Computed values

| Crystal | Symmetry | System | lab value | Method | Result |
|---|---|---|---|---|---|
| ZnPtAs2 | R3m | - | - | r²SCAN | DOS near EF (about ±0.2 eV) 0.500 states/eV per atom; average band velocity magnitude at EF 5.895 10⁵ m/s |
| GeHfO4 | P21/m | -1.5% uniaxial strain along [100] | unstrained GeHfO4 (I41/a): volume 10.34 Å³/atom (diffraction) | GGA-PBEsol | mean atomic volume 17 Å³ per atom |
| 2H-WSe₂ | P6₃/mmc | - | WSe2 (2H, P63/mmc): C33 52.1 GPa (few layers, 300 K, Raman spectroscopy with linear chain analysis), C44 18.6 GPa (few layers, 300 K, Raman spectroscopy with linear chain analysis) | optB88-vdW | second-order elastic constant C33 51.03 GPa; second-order elastic constant C44 16.72 GPa; Voigt-Reuss-Hill Poisson ratio ν_VRH 0.215 |
| rhombohedral ordered Cd₀.₂Zn₀.₈S | R3m | under uniaxial strain of +2.25% in the [0001] direction, other dimensions fixed | - | GGA-PBEsol | harmonic mean of the directional hole effective masses 0.503 m_0; E_strain 4.011 meV atom⁻¹; σ (uniaxial, tension positive) 3.051 GPa |